Simulation summary

1. Hg₂SeTe (#59): PET-OMat-S (machine-learned potential) volume 26.9 Å³/atom
2. Ba₄NiPt (#10): HISS volume 45.5 Å³/atom
3. TiNbMoZn (#99), -1% strain applied along the [001] axis: r²SCAN+rVV10 volume 15.8 Å³/atom
4. Bi2SeTe2 (C2/m): HSE06+D3(BJ) volume 30.6 Å³/atom
5. CuC₄N₂H₄Cl₂ (#12): HSE06+D3(BJ) volume 11.4 Å³/atom; vs lab value: volume = 11.66 Å³/atom (293 K, diffraction)
6. chalcopyrite ZnSnP₂ (#122): DFT (LDA) volume 21.8 Å³/atom
7. K₃AuI₂ (#139): DFT-r2SCAN volume 42.4 Å³/atom
8. PdGa₂ (#140): HSE12s volume 16.5 Å³/atom
9. VPd (#51): rev-vdW-DF2 volume 14.0 Å³/atom
10. Hf₂SSe₃ (#2): r²SCAN+rVV10 volume 25.2 Å³/atom
11. CaMgGa3 (I-4m2): BEEF-vdW volume 21.7 Å³/atom
12. NaLi₂Bi (#71): SCAN volume 21.1 Å³/atom
13. ZrNi5 (Cmmm), +0.8% uniaxial strain along [010]: EAM (force field) volume 12.1 Å³/atom
14. Hf2MoN3 (Immm): PET-OMAD-S (machine-learned potential) volume 10.9 Å³/atom
15. AsTe₃ (#123): N12 volume 28.2 Å³/atom
16. BaTaP₂ (#166): PET-OMat-S (machine-learned potential) volume 22.6 Å³/atom
17. V₅Al (#65): PET-OMat-S (machine-learned potential) volume 13.7 Å³/atom
18. Ca2CdSbBi (Cmc21): DFT-r2SCAN volume 30.5 Å³/atom
19. Al2CTe (I-42d): DFT-r2SCAN volume 18.6 Å³/atom
20. Ag₂ZnGeTe₄ (#121): DFT-PBEsol volume 29.7 Å³/atom
21. HfPd₂Mn (#139): DFT-PBEsol volume 15.4 Å³/atom
22. La₂O₃ (#60): PET-OMAD-S (machine-learned potential) volume 17.2 Å³/atom; vs lab value: La2O3 (Ia-3): volume = 18.62 Å³/atom (diffraction)
23. LaY₂NC₂ (#164), (0001) biaxial strain, ε = +1%: DFT (LDA) volume 16.3 Å³/atom
24. Fe₂Co (#12): DFT-r2SCAN volume 11.5 Å³/atom